titanium dioxide-II(100) surface, film thickness 9.2 Å by HSE03 => calculated band gap 3.58 eV; vs experimental value: TiO2 (Pbcn): band gap 3.18 eV (powder, nanostructure, valence-loss EELS and UV-VIS diffuse reflectance)
cubic AgKCsSbCl6 in #216 by PBEsol => electron effective mass 0.35 mₑ
tetragonal ThSbTe in #129, Y-for-Th substitution, 1/8 substitution by r²SCAN => unit-cell edge length a 4.433 Å, unit-cell parameter c 9.182 Å, mean dopant–neighbour distance over the 9 closest atoms 3.270 Å, atomic volume change ΔΩ/Ω_0 -0.698 %
tetragonal ordered Ge0.5Si0.5S2 in #82, As-for-S substitution, 1/20 substitution by HSE06@PBE => calculated HOMO-LUMO gap 1.493 eV, total spin magnetic moment of the cell 1 μB, highest spin moment of any atom 0.290 μB
rhombohedral ZrCdN2 in #166 by PET-MAD-S 1.6 (machine-learned potential) => K_0 181 GPa
hexagonal indium monotelluride (InTe) in #187, two-dimensional structure, 3 monolayers by PBEsol => conduction band minimum below the vacuum level 4.24 eV
trigonal ZnHg2Cd3Te6 in #156, In-for-Hg substitution (site 2 of 2), 12.5% In doping by r²SCAN => calculated width of the largest electronic gap close to E_F 0.382 eV, calculated HOMO-LUMO gap 0.000 eV
rhombohedral sodium bismuth sulfide (NaBiS2) in #166, (11-20) surface, film thickness 6.0 Å by LDA (remark: doubtful: it includes the strain energy of another functional's geometry) => surface formation energy 0.78 J/m2
orthorhombic SbTe2I(001) surface in #51, film thickness 11.3 Å by PBEsol => work function 5.00 eV
orthorhombic ordered W0.5Mo0.5N(100) surface in #44, film thickness 8.6 Å by r²SCAN (remark: doubtful: it includes the strain energy of another functional's geometry) => surface formation energy 1.96 J/m2
hexagonal W2TaN3 in #187, neutral Ta vacancy, 24-atom supercell by PBE => density of states within about 0.4 eV of the Fermi energy 0.316 states/eV per atom
NiAs-type rhodium monotelluride, neutral Rh vacancy, 32-atom supercell by PBEsol => mean outward NN displacement Δr around the defect -0.018 Å, largest atomic shift in the host crystal 0.142 Å
monoclinic SnTiHf2S8 in #8, two-dimensional structure, number of layers: 1 by PBE+D3(BJ) => formation energy per atom -1.20 eV per atom
K8LiAlP4 in C2/m, Ge substituting for P (8-fold site), 25% Ge by PBE => total spin magnetic moment of the cell 1.027 μB, highest spin moment of any atom 0.162 μB
orthorhombic TiZrSrBaO6 in #47 by PBE => orientationally averaged effective hole mass (harmonic average) 1.346 mₑ
orthorhombic NiPdGe2 in #31 by PBE => formation energy per atom -0.34 eV per atom